{"compound": "trigonal MgGeN2", "space_group": "#156", "system": "-1.5% uniaxial strain along [0001]", "lab value": "MgGeN2 (Pna21): band gap = 4.28 eV (film, optical transmittance)", "method": "GW (G₀W₀@PBE)", "computed minimum direct band gap [eV]": 1.343}
{"compound": "TaNbC", "space_group": "P3m1", "system": "+1.5% biaxial strain in the (0001) plane", "method": "PBEsol", "near-Fermi-level density of states (DOS, window half-width ≈ 0.2 eV) [states/eV per atom]": 0.329, "strain energy per atom [meV atom⁻¹]": 10.05, "average in-plane stress (tensile positive) [GPa]": 7.723}
{"compound": "monoclinic PdNiGe2", "space_group": "#14", "system": "+3% biaxial strain in the (001) plane", "method": "PBEsol", "near-Fermi-level density of states (DOS, window half-width ≈ 0.4 eV) [states/eV per atom]": 0.364}
{"compound": "hexagonal BaCl2", "space_group": "#189", "system": "-2% uniaxial strain along [0001]", "method": "CHGNet 0.3.0 (machine-learned potential)", "strain energy per atom [meV atom⁻¹]": 0.820, "uniaxial tensile stress (negative in compression) [GPa]": -0.432}
{"compound": "PtOTe", "space_group": "P3m1", "method": "LDA", "heat of formation [eV per atom]": -0.4}
{"compound": "orthorhombic ordered InP0.75Sb0.25", "space_group": "#38", "method": "PBEsol", "remark": "doubtful: it includes the strain energy of another functional's geometry", "heat of formation [eV per atom]": -0.1}
{"compound": "trigonal Ta4NbVC2N4", "space_group": "#156", "method": "PBE", "volume per atom [Å³/atom]": 11}
{"compound": "Ga2Al2GeO8", "space_group": "C2/m", "system": "at 1.5 GPa", "method": "PBEsol", "first-shell Ge bond distance (max.) [Å]": 1.943, "relative volume variation [%]": -0.927}
{"compound": "w-BN", "lab value": "BN (hexagonal (layered), P63/mmc): smallest direct gap = 6.42 eV (film, 300 K, photocurrent excitation spectroscopy)", "method": "HSE06@PBE", "computed minimum direct band gap [eV]": 9.989}
{"compound": "AlB2-type MoB2", "system": "-2% biaxial strain in the (0001) plane", "lab value": "unstrained MoB2 (P6/mmm): volume = 8.27 Å³/atom (diffraction)", "method": "PBEsol", "volume per atom [Å³/atom]": 8}
{"compound": "L12 Fe3Ni", "space_group": "#221", "system": "+1% uniaxial strain along [001], other dimensions held", "method": "PBEsol", "net spin moment [μB/atom]": 1.5}
{"compound": "rhombohedral Ag2TaNbO6", "space_group": "#148", "method": "mBJ", "remark": "doubtful", "harmonic mean of the directional hole effective masses [m_0]": 2.244}
{"compound": "HfZr6RuN8", "space_group": "P2/m", "method": "PBE", "near-Fermi-level density of states (DOS, window half-width ≈ 0.4 eV) [states/eV per atom]": 0.329}
{"compound": "cubic perovskite KZnF3", "method": "RPBE", "conduction-band effective mass [m_0]": 0.45}
{"compound": "monoclinic CoPdNi2Ge4", "space_group": "#6", "system": "-3.6% biaxial strain in the (001) plane, other dimensions held", "method": "r²SCAN+rVV10", "near-Fermi-level density of states (DOS, window half-width ≈ 0.2 eV) [states/eV per atom]": 0.277}
{"compound": "trigonal TiSiC2", "space_group": "#156", "method": "PBE", "computed minimum direct band gap [eV]": 1.045}
{"compound": "Sc2GaAlO6", "space_group": "Cm", "method": "r²SCAN+rVV10", "conduction-band effective mass [m_0]": 0.53}
{"compound": "monoclinic GeC3O8", "space_group": "#5", "method": "HSE06@PBE", "computed Eg [eV]": 6.5}
{"compound": "tetragonal LuTaO4", "space_group": "#115", "method": "r²SCAN", "computed minimum direct band gap [eV]": 3.158}
{"compound": "SrFCl", "space_group": "P4/nmm", "system": "on the lattice of BaFCl", "method": "PBEsol", "remark": "doubtful", "Sr-site bond length averaged over the 4 nearest neighbours [Å]": 2.561}
{"compound": "trigonal HfSSe", "space_group": "#156", "system": "-1.5% uniaxial strain along [1-100]", "method": "HSE06@PBE", "computed minimum direct band gap [eV]": 2.362}
{"compound": "TiV4Zn3", "space_group": "Ibam", "method": "PBE", "unit cell dimension a [Å]": 9.868, "unit-cell parameter b [Å]": 9.893, "lattice parameter c [Å]": 4.685}
{"compound": "monoclinic Li2AsPS6", "space_group": "#8", "system": "+2% biaxial strain in the (100) plane", "method": "GLLB-SC", "remark": "doubtful", "harmonic mean of the directional hole effective masses [m_0]": 1.323}
{"compound": "orthorhombic HfTi8", "space_group": "#38", "system": "+2% biaxial strain in the (001) plane", "method": "PET-MAD-S 1.6 (machine-learned potential)", "volume per atom [Å³/atom]": 18}